Calculated properties

Compound; Symmetry; Case; Functional; Remark; Result; expt.
InS4SbTl2; P-42m, No. 111; -; DFT (LDA); -; volume 25.9 Å³/atom; -
Au3Ir3Mn2; P-4m2, No. 115; -; DFT-PBEsol; -; "density 17.86 g/cm³; mean distance to the nearest neighbour 2.717 Å; lattice constant a 3.901 Å; lattice constant c 7.805 Å; mean distance from the Ir site to its 12 nearest neighbours 2.750 Å"; -
Ge2Sc2Te5; P-3m1, No. 164; +2% [1-100] uniaxial strain; rVV10; -; "lattice constant a 4.294 Å; lattice constant c 17.15 Å; density 5.359 g/cm³; mean distance to the nearest neighbour 2.960 Å; shortest distance from Ge to its first shell of neighbours 3.017 Å; longest distance from Ge to its first shell of neighbours 3.063 Å"; -
P2W; Pa-3, No. 205; -; TPSS; -; density of states within about 0.4 eV of the Fermi level 1.278 states/eV per atom; -
CdHgSTe; P3m1; +2% biaxial strain in the (0001) plane; DFT-PBEsol; -; strain normal to the (0001) plane -1.616 %; -
GeCSi2O8; C2; -; DFT-PBE; -; electron effective mass 0.64 m_e; -
tetragonal Pt2Si; -; (001) in-plane biaxial strain of +0.5%; DFT-PBE; -; volume 15.9 Å³/atom; unstrained Pt2Si (I4/mmm): volume = 15.49 Å³/atom (diffraction)
ordered Ge0.25Si0.75O2; P3, No. 143; at a pressure of 3 GPa; r²SCAN+D3(BJ); -; electron effective mass 0.60 m_e; -
B2GaN3; Imm2, No. 44; (001) in-plane biaxial strain of +1.6%; DFT-PBEsol; -; static dielectric constant 9.5; -
As3Cd2Na5; I4/mmm, No. 139; -; DFT (LDA); -; density of states within about 0.2 eV of the Fermi level 0.059 states/eV per atom; -
NiSi4Ti; P4/mmm, No. 123; in the CoNiSi4 lattice; DFT-r2SCAN; -; density of states within about 0.2 eV of the Fermi level 0.372 states/eV per atom; -
Si-II; -; -2.4% [110] uniaxial strain; GFN1-xTB (tight binding); -; volume 16.7 Å³/atom; unstrained Si (Fd-3m): volume = 20.02 Å³/atom (298 K, diffraction)
BaO6PbZr2; Cm, No. 8; (100) in-plane biaxial strain of -2.25%; HSE06@PBE; -; calculated smallest direct gap 5.380 eV; -
CO2Ti2; I-4m2, No. 119; at a pressure of 12 GPa; GLLB-SC; -; calculated band gap 1.57 eV; -
MoNSiV; R3m, No. 160; at a pressure of 1.5 GPa; DFT-PBEsol; -; "lattice constant a 2.800 Å; lattice constant c 20.17 Å; density 6.874 g/cm³; mean distance to the nearest neighbour 2.175 Å; mean distance from the Mo site to its 3 nearest neighbours 2.105 Å"; -
INbP; P-6m2, No. 187; -; PBE+D3(BJ); without LO-TO splitting; highest zone-center phonon 297 cm-1; -